* diamond cubic Si [Fd-3m]: PBE K_0 88 GPa; vs experiment: bulk modulus = 97.9 GPa (298 K, adiabatic, Voigt-Reuss-Hill average)
* CdGdCsTe3 [Cmcm], neutral Te interstitial (Te(i)), cell size N_atoms = 36: PBEsol highest spin moment of any atom 6.906 μ_B
* Al3GaIn2P6 [P31m]: WC average electron effective mass 0.32 m_e
* α-cristobalite GaPO4, (110) face, film 4.8 angstroms in thickness: PBE theoretical lowest direct bandgap 4.665 eV; vs experiment: bulk GaPO4 (P3121): band gap = 7.1 eV